compound, symmetry, case, experiment, theory, remark, result
rhombohedral BiSbTe₂Se, R3m, "two-dimensional crystal, 2L", -, r2SCAN+D3(BJ), doubtful: it includes the strain energy of another functional's geometry, energy of cleavage 0.34 J/m²
trigonal Al₂SeS, P3̄m1, "two-dimensional crystal, 1 ML", -, PBE+D3(BJ), -, energy of cleavage 0.28 J/m²
monoclinic Ni-Au compound Ni₂Au, C2/m, "(100)-oriented surface, 19.6 Å thick film", -, PBEsol, -, magnetization M 0.37 Bohr magnetons per atom
monoclinic indium gallium arsenide (In₂Ga₃As₅), Cm, -, -, MACE-MPA-0+D3(BJ) (machine-learned potential), -, cell volume per atom 25.2 Å³/atom
wurtzite zinc monoselenide, P6₃mc, -, "band gap = 2.8 eV (wurtzite, 0 K, direct)", HSE06, -, computed band gap 2.34 eV
rhombohedral Co₃Ge₂S₂, R3̄m, -, -, PBE, doubtful: it includes the strain energy of another functional's geometry, formation energy -0.24 eV/atom
4H-carborundum, P6₃mc, "(101̄0)-oriented surface, H-capped slab of thickness 8.0 Å", -, PBE, -, CBM depth below vacuum 2.27 eV
rhombohedral barium metatitanate, -, "neutral Ti vacancy (VTi), cell size N_atoms = 35", -, PBEsol+U, doubtful, total magnetic moment per cell 3.999 μ_B
hexagonal cadmium(II) telluride, -, "(101̄0)-oriented surface, 15.9 Å thick film", -, PET-OMAD-S (machine-learned potential), -, surface formation energy 0.23 J/m²
WMoSeTe3, Pm, -, -, LDA, -, hole conductivity effective mass (directional harmonic mean) 1.506 m_0
hexagonal Lu (lutecium), P6₃/mmc, "(0001)-oriented surface, 8.2 Å thick film", "Lu (hcp, P63/mmc): work function = 3.3 eV", PBE, -, work function 3.28 eV
Laves phase KBi₂, -, "neutral K-on-Bi antisite defect (KBi), cell size N_atoms = 24", -, SCAN, "doubtful: the k-mesh, or the interpolation on it, may be too coarse", "near-Fermi-level density of states (DOS, window half-width ≈ 0.4 eV) 0.268 states/eV per atom"
hexagonal TiO₂ (titanium(IV) oxide), P6₂22, -, TiO2 (P42/mnm): volume = 10.40 Å³/atom (diffraction), PBEsol, -, cell volume per atom 19.6 Å³/atom
HgPSe3, C2/c, -, -, PBE+D3(BJ), -, formation energy -0.11 eV/atom
rhombohedral YSbI₆, R3, "two-dimensional crystal, 2L", -, HSE06@PBE, -, CBM depth below vacuum 3.21 eV
PdTa2S4Se2, Cm, -, -, PBEsol, doubtful: it includes the strain energy of another functional's geometry, formation energy -0.86 eV/atom
CoNi4Si10, Immm, "Cu substituting for Ni (site 1 of 2), 25% Cu", -, PBE, -, "lattice parameter a 3.854 Å; lattice constant b 5.492 Å; c-axis lattice parameter 19.24 Å; ⟨dNN⟩ (dopant site, 8-fold coordination) 2.409 Å; relative change in volume per atom 2.508 %"
rhombohedral Bi2Se3, R-3m, "sheet, 1 layer", "Bi2Se3 (tetradymite-type, 6 quintuple layers, R-3m): optical gap = 0.5 eV (few layers, film, 6 layers, optical absorption)", PBEsol+D3, -, computed lowest direct bandgap 1.222 eV
SnPb2Ge3, I-4m2, "(100) surface, 9.0 Å film", -, LDA, -, work function 4.41 eV
orthorhombic platinum monosilicide, -, "(010)-oriented surface, 3.6 Å thick film", -, PBE+rVV10L, doubtful: it includes the strain energy of another functional's geometry, surface formation energy 1.36 J/m²
monoclinic scandium tantalum niobium oxide (Sc₂TaNbO₈), P2, -, -, PBE, -, cell volume per atom 11.9 Å³/atom
Cu (copper), -, -, -, PBEsol, -, "near-Fermi-level density of states (DOS, window half-width ≈ 0.4 eV) 0.330 states/eV per atom"
hexagonal rubidium chromium chloride (Rb₃Cr₂Cl₉), P6₃/mmc, "Br-for-Cl substitution (BrCl) (4-fold site), 1/18 substitution", -, LAK, -, total magnetic moment per cell 12 μ_B; largest local spin magnetic moment μ_spin 2.922 μ_B
wurtzite aluminium arsenide, -, "(112̄0)-oriented surface, 10.0 Å thick film", AlAs (F-43m): ionisation energy = 6 eV, PBEsol, -, VBM depth below vacuum 5.47 eV
CaCdSi2O6, C2/c, "neutral Cd vacancy, 40-atom cell", -, r2SCAN, -, average outward displacement of the defect's nearest neighbors 0.087 Å; maximum host-atom displacement 0.349 Å
rhombohedral Pb₂STe, R3̄m, -, -, r2SCAN, doubtful: it includes the strain energy of another functional's geometry, formation energy -0.56 eV/atom
monoclinic Ni-In-Bi compound Ni₃In₂Bi₂, C2/m, -, -, PBE, -, bulk modulus 65 GPa
monoclinic cadmium zinc oxide (CdZn₃O₄), Pm, "Cu-for-Cd substitution (CuCd), 1/4 substitution", -, PBEsol, -, "lattice parameter a 5.333 Å; lattice constant b 3.258 Å; c-axis lattice parameter 5.754 Å; ⟨dNN⟩ (dopant site, 4-fold coordination) 1.967 Å; relative change in volume per atom -2.170 %"
orthorhombic magnesium mercury zinc telluride (MgHgZnTe₃), Imm2, "(100)-oriented surface, 6.7 Å thick film", -, PBE, doubtful: it includes the strain energy of another functional's geometry, surface formation energy 0.27 J/m²
trigonal Fe-Mo compound FeMo₂, P3̄m1, "(112̄0)-oriented surface, 10.9 Å thick film", -, PET-OMat-S (machine-learned potential), -, surface formation energy 2.54 J/m²
monoclinic TiSiO₄ (titanium orthosilicate), P2, "neutral O vacancy (VO) (site 4 of 6), 36-site supercell, all Δμ = 0 relative to the elemental phases", -, SevenNet-0 (machine-learned potential), -, ΔEf 5.53 eV
GeSiN2O, P21, -, -, PW91, doubtful: it includes the strain energy of another functional's geometry, formation energy -1.12 eV/atom